Calculated properties

SnSiO4 (P-421m), (100) surface, 4.5 Å film / r2SCAN meta-GGA / surface formation energy 0.54 J/m²
cesium dichloroiodate (R-3m, No. 166), (11-20) surface plane, thickness t = 12.0 Å / PBE+D3(BJ) (remark: doubtful: it includes the strain energy of another functional's geometry) / surface formation energy 0.17 J/m²
Ni3Pt2Co3 (Pmmm, No. 47), Pd at the Ni position (site 2 of 3), 8.33% Pd-doped / r2SCAN meta-GGA / electronic density of states near the Fermi level (within about 0.4 eV) 0.837 states/eV per atom / spin polarisation near the Fermi level -68.92 % / net spin magnetisation per cell 36.33 μ_B / maximum spin magnetic moment on a single atom 2.117 μ_B
titanium(IV) oxide (P3121, No. 152) / LDA+U / volume 16.1 Å³/atom; vs experimental value: TiO2 (P42/mnm): volume 10.38 Å³/atom (diffraction)
TiGeSi (F222, No. 22) / r2SCAN meta-GGA / electronic density of states near the Fermi level (within about 0.2 eV) 0.341 states/eV per atom
Cu, (110) film, about 8 Å thick / DFT (PBE) / computed band gap 0.00 eV
W2V, (001) film, around 13 Å thick, {110} surface in the parent cubic setting, substitutional Mo on the outermost W sites / DFT-LDA / electronic density of states near the Fermi level (within about 0.2 eV) 0.716 states/eV per atom
SnPbSeS, sheet / HSE06@PBE (remark: doubtful) / ionization energy 4.20 eV
TaTiSi4 (C2, No. 5), Al at the Si position (site 4 of 4), 1 out of 20 / DFT (PBE) / electronic density of states near the Fermi level (within about 0.4 eV) 0.385 states/eV per atom
HfWC (P3m1), (11-20) surface, 4.6 Å film / PET-OMat-S (machine-learned potential) / surface formation energy 2.73 J/m²
PbBiBa2O6 (C2/m, No. 12) / DFT (PBEsol) / computed band gap 0.00 eV
CdHgTe2 (Cm) / DFT (PBEsol) / VRH shear modulus G 13.88 GPa / Hill Young's modulus EH 37.46 GPa / ν_VRH 0.350 / aggregate compressional wave velocity VP 2.957 km/s / transverse sound velocity vt of the polycrystalline aggregate 1.421 km/s / elastic-constant Debye temperature TD 146.4 K
silver(I) perrhenate (I41/a, No. 88), neutral interstitial Cu atom, 24 atoms per supercell / LAK / computed largest gap near EF 1.545 eV / computed gap between the highest occupied and lowest unoccupied levels 0.000 eV
TaNbO5 (Pmc21), Ru substituting for Ta, 1 in 4 / BLYP / computed largest gap near EF 0.772 eV / computed gap between the highest occupied and lowest unoccupied levels 0.100 eV
LiSi2N3 (Cmc21, No. 36) / DFT-LDA / lattice constant a 9.168 angstrom / unit-cell edge length b 5.250 angstrom / lattice parameter c 4.753 angstrom / crystallographic density Dx 3.053 g/cc / mean distance to the closest neighbouring atom 1.761 angstrom / minimum distance between any two atoms 1.678 angstrom; vs experimental value: a = 9.213, b = 5.298, c = 4.78 Å (293 K, powder XRD, on the paper's own axes)
3R-MoS2 (R3m), sheet, 2 layers / LAK / CBM effective mass 0.45 m0